Computed values

In2SeS (P63mc, no. 186), sheet, 1-layer slab; PBE+D3(BJ); cleavage energy E_cl: 0.30 J m⁻²
SnSSe (C2/m, no. 12), sheet, 1-layer slab; r2SCAN+D3(BJ); E_vac − E_VBM: 6.44 eV
zinc-blende ZnS (F-43m, no. 216), (110) surface, 9.5 Å thick film; PET-OMat-S (machine-learned potential); surface energy: 0.42 J m⁻²
cubic titanium(IV) sulfide; HSE06; calculated band gap E_g: 0.26 eV; vs expt.: TiS2 (CdI2 type, P-3m1): band gap = 0.3 eV (single crystal)
CaMg2Sb2 (calcium magnesium antimonide) (P-3m1, no. 164), (0001) surface, 22.4 Å thick film; PBE; E_vac − E_CBM: 2.42 eV
Mg2ZnCd3O6 (magnesium zinc cadmium oxide) (Cm, no. 8); PBE; avg. distance from Zn to its 4 NNs: 2.034 Å; avg. distance from Cd to its 4 NNs: 2.222 Å
Zr2Ti2NbN5 (zirconium titanium niobium nitride) (Immm, no. 71); r²SCAN; electronic DOS in a window of about ±0.2 eV centered on the Fermi energy: 0.391 states/eV per atom
Al2MgO4 spinel (Fd-3m, no. 227); PBE; theoretical density: 3.471 g/cm^3; mean distance to the closest neighbouring atom: 1.941 Å; lattice parameter along the a axis: 8.166 Å; avg. distance from Mg to its 4 NNs: 1.959 Å; vs expt.: density = 3.58 g/cm³ (293 K), a = 8.08 Å (fcc, 298 K)
WMoSi4 (tungsten molybdenum silicide) (C2/m, no. 12), (100) surface, 3.9 Å thick film; PET-MAD-S 1.6 (machine-learned potential); surface energy: 2.09 J m⁻²
LiAg3Cl4 (lithium silver chloride) (C2/m, no. 12), (100) surface, 12.8 Å thick film; LDA (VWN); calculated minimum vertical band gap: 1.540 eV
Pb2SSe (P4/nmm, no. 129); HSE06; calculated minimum vertical band gap: 0.694 eV; vs expt.: PbS0.5Se0.5 (alloy, Fm-3m): band gap = 0.33 eV (300 K)
monoclinic InGaO3 (C2/m, no. 12), (100) surface, 6.5 Å thick film; HSE06@PBE (remark: doubtful: differences from other cells or methods may come from unequal k-meshes, smearings or other settings); calculated minimum vertical band gap: 3.363 eV; vs expt.: bulk InGaO3 (β-Ga2O3 type, C2/m): band gap = 3.3 eV (approximate)